Simulation summary

SiSe₂ (P-3m1, No. 164) by HSE06+D3(BJ) -> atomic volume 20 Å3/atom [measured: SiSe2 (Ibam): volume 28.28 Å³/atom (diffraction)]
Co₅Pd (P-3m1, No. 164) by r²SCAN -> atomic volume 12 Å3/atom
C₅H₄N₂O₂ (P2₁/m, No. 11), -1% strain applied along the [010] axis by rVV10 -> atomic volume 10 Å3/atom [measured: unstrained C5H4N2O2 (P21/m): volume 10.17 Å³/atom (293 K, diffraction)]
TiNi5 (C2/m) by MEAM (force field) -> atomic volume 12 Å3/atom
In₄NPAs₂ (P-4m2, No. 115) by GFN1-xTB (tight binding) -> atomic volume 24 Å3/atom
Ca₃In₃Sn₂VO₁₄ (P321, No. 150) by optPBE-vdW -> atomic volume 15 Å3/atom
WMo₃S₆Se₂ (Imm2, No. 44), under 2 GPa pressure by r2SCAN+rVV10 -> atomic volume 18 Å3/atom
CsRbRuCl₄Br₂ (I-4m2, No. 119) by r²SCAN -> atomic volume 30 Å3/atom
TiCoNi2 (P4/mmm), +2% biaxial strain in the (001) plane by SevenNet-l3i5 (machine-learned potential) -> atomic volume 12 Å3/atom
stannite Cu₂HgGeS₄ by r²SCAN -> atomic volume 20 Å3/atom [measured: volume 19.84 Å³/atom (diffraction)]
Cs₅AuO₂Te (P4/mmm, No. 123), +1.5% strain applied along the [001] axis by HSE06 -> atomic volume 40 Å3/atom
ordered BaMg₀.₇₅Zn₀.₂₅ (P4/mmm, No. 123), (001) plane strained biaxially by +1.2% by HSE06 -> atomic volume 41 Å3/atom
NiCuAl (Imma, No. 74), under 1.5 GPa pressure by LDA -> atomic volume 12 Å3/atom
ordered InSb₀.₅As₀.₅ (P-4m2, No. 115), +1% strain applied along the [110] axis by SevenNet-l3i5+D3(BJ) (machine-learned potential) -> atomic volume 32 Å3/atom
Ge4STe3 (R3m), +1% biaxial strain in the (0001) plane by r²SCAN -> atomic volume 27 Å3/atom
WPt₅ (P4/mmm, No. 123) by r²SCAN -> atomic volume 15 Å3/atom